DFT results

K$_{3}$CuO$_{2}$ in Ibam was studied in r²SCAN+D3(BJ), where its formation enthalpy equals -1.14 eV atom⁻¹. alpha-titanium (under uniaxial strain of +1% in the [11$\bar{2}$0] direction) was studied in MACE-MPA-0 (machine-learned potential), where its cell volume per atom equals 17.3 A^3/atom. When unstrained Ti (P63/mmc) is measured, the volume is 17.64 Å³/atom (diffraction). TiSi$_{3}$C$_{4}$ in R3m was studied in DFT-PBEsol, where its bulk modulus equals 205 GPa. Within SevenNet-0 (machine-learned potential), Cu$_{2}$ZnIn$_{2}$Se$_{5}$ in Cm is found to have a formation enthalpy of -0.49 eV atom⁻¹. HfSeS in P-3m1 (4 + 4 superlattice) was studied in r²SCAN+rVV10, where its theoretical E$_{gap}$ equals 0.64 eV. Within MACE-MPA-0 (machine-learned potential), Ti$_{2}$TaNbRu$_{4}$ in P4/mmm is found to have a bulk modulus of 210 GPa. Within DFT-HSE06, ZrO$_{2}$ (zirconium oxide) in Pca2$_{1}$ (+1% biaxial strain parallel to (010)) is found to have a theoretical direct gap E$_{g}$,dir of 5.585 eV. In experiments on unstrained ZrO2 (monoclinic, P21/c), the smallest direct gap is 5.3 eV (electron energy loss spectroscopy). ordered GaP$_{0.2}$As$_{0.8}$ in I$\bar{4}$ was studied in PET-OMAD-S (machine-learned potential), where its cell volume per atom equals 22.1 A^3/atom.